DFT results

Formula	Symmetry	Case	Method	Remark	Result	experimental value
Sn2CSiO8	C2	+2% biaxial strain in the (100) plane	GGA-PBE	-	electron effective mass 0.58 mₑ	-
Ti2W5	Fmmm	+1.5% uniaxial strain along [001], other dimensions held	GGA-PBE	-	N(E) within ~0.2 eV of E_F 0.898 states/eV per atom	-
GdIn3	Pm-3m	-	LDA+U	-	N(E) within ~0.2 eV of E_F 0.469 states/eV per atom; maximum atom-resolved spin moment 6.933 Bohr magnetons	-
ZrHfO4	Pmmn	-	r2SCAN meta-GGA	-	density 8.307 g/cm3; average nearest-neighbour interatomic distance 2.064 Å; length of lattice vector a 3.581 Å; unit-cell edge length b 3.582 Å; lattice parameter c 10.40 Å; avg. NN distance at the Hf site (4 neighbors) 2.058 Å	-
Hf3Ti3PtAl2	Amm2	-	GGA-PBE	-	DOS at the Fermi level 0.953 states/eV per atom	-
TiSn3Se8	C2/m	+2% biaxial strain in the (100) plane, other dimensions held	PBE+D3(BJ)	-	calculated band gap E_g 0.00 eV	-
Mn3CoNi4	Cmmm	-	vdW-DF	-	net magnetization 1.83 Bohr magnetons per atom	-
KN3	P4/mmm	-	GGA-PBEsol	-	V/N 17.1 Å³/atom	KN3 (I4/mcm): volume = 16.62 Å³/atom (diffraction)
ErYHgCd	F-43m	-	GGA-PBEsol	-	formation enthalpy -0.53 eV per atom	-
CoVO2F4	P31	-	r2SCAN meta-GGA	-	maximum atom-resolved spin moment 2.930 Bohr magnetons	-
InBAl2As4	Pm	-2.4% uniaxial strain along [100]	GLLB-SC	-	calculated band gap E_g 0.97 eV	-
Zr3Sc5Si8	C2	-	vdW-DF-cx	doubtful: it includes the strain energy of another functional's geometry	formation enthalpy -0.94 eV per atom	-